Calculated properties

AlB2-type HfB2, [0001] axis strained uniaxially by +1.6% by GGA-PBEsol => volume 9.8 Å³/atom; vs experiment: unstrained HfB2 (P6/mmm): volume = 9.90 Å³/atom (diffraction)
SnP in F-43m by GGA-PBEsol => volume 28.6 Å³/atom
ordered CuGa1.5Al1.5 in P-4m2 by GGA-PBEsol => volume 15.0 Å³/atom
HfSiO4 in P2, [010] axis strained uniaxially by -2.25% by PET-OMAD-S (machine-learned potential) => volume 18.5 Å³/atom; vs experiment: unstrained HfSiO4 (I41/amd): volume = 10.73 Å³/atom (diffraction)